With PET-OMat-S (machine-learned potential), we obtain for the tantalum tungsten vanadium carbide TaWV$_2$C$_4$ [No. 12] a shear modulus (Hill average) of 174.6 GPa, a Young's modulus (Hill average) of 436.8 GPa, a Poisson's ratio (Hill average) of 0.251, a longitudinal speed of sound in a polycrystal of 7.010 km/s, a transverse speed of sound in a polycrystal of 4.044 km/s and an elastic Debye temperature of 620.4 K. Calculations on CoPtPd2Si4 [Pm] with r2SCAN yield a density of 8.585 g/cm³, a mean distance to the nearest neighbour of 2.357 Å, a lattice constant a of 5.418 Å, a lattice constant b of 3.446 Å, a lattice constant c of 6.001 Å and a β of the conventional cell of 90.33 °. With PET-OMat-S (machine-learned potential), we obtain for LaGa$_2$ intermetallic [No. 191] (+2% uniaxial strain parallel to [1-100]) a volume of 24.4 Å³/atom. Experiment gives unstrained LaGa2 (P6/mmm) a volume of 23.79 Å³/atom (diffraction). Calculations on In4AlP4Sb [Imm2] (at 1 GPa) with HSE06 yield a calculated band gap of 1.10 eV. Calculations on the cesium palladium mercury bromide Cs$_2$PdHgBr$_6$ [No. 139] with HSE06 (remark: doubtful: two programs disagree under PBEsol) yield a reflectance at 589 nm of 13.35 % and an extinction coefficient at 589 nm of 0.000. With HSE06+D3, we obtain for C$_4$H$_5$ClN$_2$O$_4$ [No. 14] a calculated smallest direct gap of 4.733 eV. Calculations on K3SiH7 [P4/mbm] with SevenNet-l3i5 (machine-learned potential) yield a lowest optical phonon at the zone centre (negative if imaginary) of -60.13 cm⁻¹. Calculations on GaBN$_2$ [No. 187] (at a pressure of 3 GPa) with rev-vdW-DF2 (remark: doubtful) yield a hole mass (harmonic mean over directions) of 0.519 m_e. With PBEsol+DMFT, we obtain for Mn2Ga2Si [P-3m1] a largest lasting moment of a d shell in the paramagnet of 1.456 μB, a largest instantaneous moment of a d shell of 2.346 μB and a mass enhancement of the quasiparticles of 3.194. With PET-OMat-S+D3(BJ) (machine-learned potential), we obtain for Xe [No. 194] a volume of 63.1 Å³/atom. With PET-OMat-S (machine-learned potential), we obtain for BaCaPb intermetallic [No. 62] a volume of 39.8 Å³/atom. With r2SCAN, we obtain for titanite-type CaGe2O5 [C2/c] (at 8 GPa) a longest distance from Ca to its first shell of neighbours of 2.495 Å and a change in volume of -5.158 %.